Computed values

| crystal | symmetry | system | theory | average volume per atom [A^3/atom] | experimental value |
|---|---|---|---|---|---|
| Hf2Si | I4/mcm, tetragonal | (001) in-plane biaxial strain of +1.2% | LDA | 18.1 | - |
| Al4Ti2La | I4/mmm, tetragonal | - | optB88-vdW | 19.4 | - |
| NiAs-type CuSn | - | (10-10) in-plane biaxial strain of +1.2% | GGA-PBEsol | 18.5 | unstrained CuSn (P63/mmc): volume 19.33 Å³/atom (diffraction) |
| AlGa4N4As | I-4m2, tetragonal | at 5 GPa | GGA-PBEsol | 12.6 | - |
| CdZnTi8 | Cmmm, orthorhombic | - | PET-MAD-S 1.6 (machine-learned potential) | 17.4 | - |
| In2Al2P3Bi | Amm2, orthorhombic | - | LDA | 24.8 | - |
| ZrBaO3 | R-3, rhombohedral | - | GGA-PBEsol | 16.0 | ZrBaO3 (Pm-3m): volume 14.73 Å³/atom (diffraction) |
| BeRbBr3 | Cmc21, orthorhombic | - | GGA-PBEsol | 31.2 | - |